* Cd5ZnO6 in #8: DFT-PBEsol computed band gap 0.00 eV [measured: Cd5ZnO6 (alloy, Fm-3m): optical gap = 2.88 eV (film, optical absorption)]
* TiF2Cl2 in #65, under biaxial strain of +1% in the (010) plane: DFT (LDA) computed band gap 1.17 eV
* 2H-elemental silver, under biaxial strain of -1.5% in the (11-20) plane: r²SCAN+D3(BJ) computed band gap 0.00 eV [measured: unstrained Ag (phase not stated): band gap = 0 eV (a metal, no gap)]
* L21 Co2ZrGa: DFT-PBEsol computed band gap 0.00 eV